Compound, Symmetry, Functional, Remark, Cell volume per atom [A^3/atom], expt.
trigonal InBP2, "P3m1, #156", PBEsol, -, 18, -
rhombohedral Ni6Al5In4 intermetallic, "R3, #146", PET-OMat-S (machine-learned potential), -, 16, -
monoclinic InGa2AlP3Sb, "Pm, #6", AM05, -, 24, -
monoclinic W3Mo2 intermetallic, "C2/m, #12", PBEsol, -, 16, -
monoclinic ScNi6C2Te2, "Pm, #6", PET-OMat-S (machine-learned potential), -, 15, -
tetragonal hafnium zirconium nitride HfZrN2, "P4/mmm, #123", PBEsol, -, 12, -
cubic TiSiO4, "F-43m, #216", PBEsol+U, doubtful: the cell's symmetry or starting geometry may have kept it from a lower structure, 21, -
orthorhombic zirconium phosphide ZrP2, "Pnma, #62", MACE-MPA-0 (machine-learned potential), -, 16, volume 16.69 Å³/atom (diffraction)
orthorhombic platinum nickel silicide PtNiSi2, "Pmn21, #31", PET-OMat-S (machine-learned potential), -, 14, -
AlIn3P4, P-43m, PBE, -, 25, -
hexagonal tantalum molybdenum nitride TaMoN2, "P63/mmc, #194", PET-OMat-S (machine-learned potential), -, 10, -
ferroelectric LiNbO3, "R3c, #161", PBEsol, -, 10, "volume 10.62 Å³/atom (293 K, diffraction)"